r2SCAN predicts that yttrium oxide fluoride in P2/c, monoclinic has a volume of 13 Å³/atom. In experiments on YOF (R-3m), the volume is 13.10 Å³/atom (diffraction).

LDA gives GeRuO4 in Cmmm, orthorhombic a volume of 10 Å³/atom.

r2SCAN+U predicts that CaCrP2O7 in Cc, monoclinic has a volume of 12 Å³/atom. In the lab, CaCrP2O7 (P-1) shows a volume of 11.85 Å³/atom (diffraction).

r2SCAN+U predicts that CoRh2O4 in Pnma has a volume of 11 Å³/atom.

r2SCAN gives PrZn2 in Imma a volume of 22 Å³/atom.

r2SCAN gives ordered K0.25Na0.75N3 in P422, tetragonal a volume of 13 Å³/atom.

PBEsol gives BaCuZn2 in R-3m, rhombohedral a volume of 23 Å³/atom.

r2SCAN+U gives cupric selenite in Pnma, orthorhombic a volume of 15 Å³/atom. Experimentally, CuSeO3 (P-1) has a volume of 13.20 Å³/atom (diffraction).